DFT results

AlGaB2N4 in Amm2; LDA; mean atomic volume 8.0 A^3/atom
PtTe$_{2}$ (platinum ditelluride) in Fd$\bar{3}$m; MACE-MPA-0 (machine-learned potential); mean atomic volume 29.1 A^3/atom; vs measured: PtTe2 (P-3m1): volume 24.43 Å³/atom (diffraction)
titanium tungsten oxide TiWO$_{5}$ in Amm2; r²SCAN; mean atomic volume 12.9 A^3/atom
ordered In$_{0.5}$Ga$_{0.5}$ClBr in C2/m; rev-vdW-DF2; mean atomic volume 27.1 A^3/atom
Fe$_{2}$Co$_{3}$Ni$_{3}$ intermetallic in P$\bar{4}$m2, (001) plane strained biaxially by +2.25%; PBEsol; mean atomic volume 10.7 A^3/atom
MgGa$_{2}$GeN$_{4}$ in I$\bar{4}$, (001) plane strained biaxially by -0.75%; PBE; mean atomic volume 12.0 A^3/atom
Sr2TiSnO6 in Fm-3m, -1% biaxial strain in the (001) plane; rigid-ion Morse (force field); mean atomic volume 12.6 A^3/atom
1T-PtSe2 in P-3m1, +3% biaxial strain in the (0001) plane; PBE+D3(BJ); mean atomic volume 20.2 A^3/atom; vs measured: unstrained PtSe2 (P-3m1): volume 20.18 Å³/atom (diffraction)